First-principles data

Q: What does PBE+D3(BJ) give for the (10$\bar{1}$1) facet of akimotoite (MgSiO$_3$) (space group R$\bar{3}$) (11.7 Å thick film)?
A: The electron affinity is 2.08 eV.

Q: What does DFT-LDA give for Ta$_3$CN$_2$ (0 1 0) (space group Amm2) (9.2 Å thick film)?
A: The work function is 4.49 eV.

Q: What does PBE+D4 give for neutral V$_{\mathrm{Ga}}$ (next to 1 Ga and 3 Se) in Ga$_2$SeS (space group P$\bar{3}$m1) (32-site supercell) (remark: doubtful: the moment doesn't fit the electron count, so bands are partly filled on this k-mesh)?
A: The net spin moment of the cell is 0.778 μB and the largest spin moment on one atom is 0.168 μB.

Q: What does DFT-LDA give for a sheet of Al2SeS (space group P63mc) (2 layers) (remark: doubtful)?
A: The electron affinity is 4.19 eV.

Task: estimate the CHGNet 0.3.0 (machine-learned potential) result for RhPt (space group R-3m).
Answer: volume 15.0 Å³ per atom

Task: estimate the DFT (PBEsol) result for neutral V$_{\mathrm{Ni}}$ (site 4 of 4) in Ni$_4$SiGe$_3$ (space group Pm) (relative to the pure elements, supercell of 32 atoms).
Answer: formation energy 1.35 eV

Task: estimate the DFT (PBEsol) result for KCl (0 0 1) (15.6 Å thick film).
Answer: ionization potential 6.25 eV
Experimentally, KCl (Fm-3m) has an ionisation energy of 8.6 eV (slow-electron absorption).

Q: What does MACE-MPA-0+D3(BJ) (machine-learned potential) give for MgCdAlGa$_3$O$_8$ (space group R3m)?
A: The bulk modulus is 167 GPa.

Q: What does DFT (PBE) give for neutral W$_{\mathrm{S}}$ in a sheet of WS$_2$ (sulfur-rich, 36 atoms/cell)?
A: The formation energy is 9.18 eV.

Task: estimate the hybrid DFT (HSE06) result for the (001) surface of InGaS3 (space group C2/m) (14.0 Å film).
Answer: electron affinity 5.47 eV

Q: What does DFT (PBEsol) give for Cd$_4$Hg$_2$SeS$_5$ (space group P3m1)?
A: The volume is 25.5 Å³ per atom.

Task: estimate the DFT (PBE) result for Sr2ZrTiO6 (space group I4/m).
Answer: volume 13.1 Å³ per atom